| Crystal | Space group | Case | expt. | Functional | Remark | Result |
|---|---|---|---|---|---|---|
| SrLaSn2O6 | R32 | - | - | SevenNet-l3i5 (machine-learned potential) | - | lowest optical phonon at the zone centre (negative if imaginary) -94.51 cm⁻¹ |
| gold bismuth sulfide AuBiS₂ | P3m1 | - | - | PBE | - | density of states within about 0.2 eV of the Fermi level 0.260 states/eV per atom; mean Fermi velocity 4.942 10⁵ m/s |
| Sc4GaN5 | R-3m | - | - | LDA | doubtful: it includes the strain energy of another functional's geometry | formation energy -2.16 eV/atom |
| ordered In₀.₂₅Al₀.₇₅As | P4̄m2 | - | - | LDA | - | volume 23.5 Å³/atom |
| HfReS₂Te₂ | Imm2 | biaxial ε_∥ = +1%, (001) plane | - | PBE | - | longest distance from Hf to its first shell of neighbours 2.477 Å; strain normal to the (001) plane -1.112 % |
| lithium scandium sulfide LiScS₂ | P3m1 | biaxial ε_∥ = +0.5%, (0001) plane | - | optB86b-vdW | - | calculated smallest direct gap 1.515 eV |
| intermetallic K₅Sr₂Bi₃ | I4/mmm | - | - | PBE | - | formation energy -0.56 eV/atom |
| α-AlAsO₄ | - | - | - | SevenNet-l3i5 (machine-learned potential) | without LO-TO splitting | highest zone-center phonon 959 cm-1 |
| platinum germanide PtGe | F4̄3m | pressurized to 4 GPa | - | LDA | - | lattice constant a 5.450 Å; density 10.99 g/cm³; mean distance to the nearest neighbour 2.360 Å; mean distance from the Pt site to its 4 nearest neighbours 2.360 Å |
| ZrTiSi2 | Pmn21 | -1% biaxial strain in the (010) plane | - | PBE | - | density of states within about 0.2 eV of the Fermi level 0.312 states/eV per atom; energy relative to the unstrained cell 2.839 meV/atom; mean in-plane stress, positive in tension -2.748 GPa |
| rhombohedral BaTiO3 | R3m | +2% uniaxial strain along [0001] | unstrained BaTiO3 (R3m): volume 12.84 Å³/atom (diffraction) | rigid-ion Morse (force field) | doubtful | volume 13.0 Å³/atom |
| ordered Hf₀.₅Zr₀.₅MoN₂ | Cm | - | - | revPBE | - | density of states within about 0.4 eV of the Fermi level 0.238 states/eV per atom |
| GeZrN2 | P4/mmm | - | - | PET-OMat-S (machine-learned potential) | - | formation energy -0.57 eV/atom |
| strontium boride SrB₆ | Pm3̄m | - | - | SevenNet-l3i5 (machine-learned potential) | without LO-TO splitting | highest zone-center phonon 1156 cm-1 |
| GeHfCSn | P3m1 | - | - | r2SCAN | - | formation energy 0.43 eV/atom |
| barium lead zirconium oxide BaPbZr₂O₆ | Pmm2 | - | - | PBE | - | volume 15.2 Å³/atom |
| 15R-SiC | - | biaxial ε_∥ = -1%, (0001) plane | unstrained SiC (3C, F-43m): smallest direct gap 6.0 eV (298 K) | GFN1-xTB (tight binding) | - | calculated smallest direct gap 3.098 eV |
| intermetallic LiZn | P4/mmm | - | - | PBE | - | density of states within about 0.2 eV of the Fermi level 0.323 states/eV per atom; mean Fermi velocity 10.59 10⁵ m/s |
| L12 NbCo₃ | Pm3̄m | pressurized to 7.5 GPa | - | PET-OMAD-S (machine-learned potential) | - | longitudinal speed of sound in a polycrystal 6.935 km/s; transverse speed of sound in a polycrystal 3.849 km/s; elastic Debye temperature 570.9 K |
| hafnium rhodium germanide HfRhGe | P6̄2m | biaxial ε_∥ = +1%, (0001) plane | - | PBEsol | - | volume 16.2 Å³/atom |
| intermetallic Zr₂NbV₂Re | C2/m | - | - | PBEsol | - | formation energy -0.17 eV/atom |
| ZrGe₂SiO₈ | Cmmm | biaxial ε_∥ = -0.8%, (001) plane | - | PBE | - | calculated smallest direct gap 2.244 eV |
| yttrium nickel phosphide YNi₄P₂ | P4₂/mnm | - | - | PBE | - | lattice constant a 7.079 Å; lattice constant c 3.608 Å |
| ordered W₀.₅Mo₀.₅SSe | P6̄m2 | uniaxially strained by +1% along [11̄00] | W0.5Mo0.5SSe (alloy, P63/mmc): optical gap 1.74 eV (nanostructure, UV-Vis absorbance) | LDA | - | calculated band gap 0.51 eV |
| sodium aluminum hydride NaAlH₄ | I4₁/a | biaxial ε_∥ = -3%, (001) plane | - | HSE06@PBE | - | calculated smallest direct gap 5.875 eV |
| BiSbSe₂Te | - | nanosheet | - | LDA | - | electron affinity 4.92 eV |
| calcium titanium oxide CaTiO₃ | Amm2 | - | - | WC | - | electron effective mass 0.78 m_e |
| yttrium scandium aluminum nitride YScAlN₃ | P3m1 | - | - | PBE | - | bulk modulus 190 GPa |
| calcium chromium oxide Ca₄Cr₂O₇ | Cmce | - | - | PBE+U | - | lattice constant a 12.59 Å; lattice constant b 5.379 Å; lattice constant c 9.951 Å |
| ordered Zr₀.₅Ti₀.₅TaSi₂ | Pmm2 | - | - | PBEsol | - | volume 15.6 Å³/atom |
| WC-type VN | - | - | - | rSCAN | - | density of states at the Fermi level 0.107 states/eV per atom; energy relative to the rocksalt structure -204.5 meV/atom |
| Y₂GeTiO₆ | R32 | - | - | PW91 | - | calculated band gap 0.82 eV |